Computed values

FeO6Sb2Sr2 (I4/mmm) | PBE+U | V/N 15.1 Å³/atom
TaWGe2Si2 (C2/m), +3% biaxial strain in the (010) plane, other dimensions held | DFT (PBEsol) | strain energy 33.66 meV/atom | mean biaxial stress (tension positive) 11.77 GPa
rorisite (CaClF) | r2SCAN meta-GGA | V/N 17.2 Å³/atom [lab value: volume 17.23 Å³/atom (diffraction)]
AuCdSb (P4/nmm) | PET-OMat-S (machine-learned potential) | formation energy per atom 0.03 eV per atom
double perovskite cesium silver indium bromide | PBE0 | calculated Eg^dir 1.884 eV [lab value: optical gap 2.36 eV (powder, diffuse reflectance)]
β-CrPO4 (Cmcm) | DFT-LDA (remark: not the ground state) | calculated band gap 0.50 eV
Cs2FeP2O7 (Cc) | r2SCAN meta-GGA | net spin moment 0.00 Bohr magnetons per atom
AgInO (P-42m) | DFT (PBEsol) | formation energy per atom -0.22 eV per atom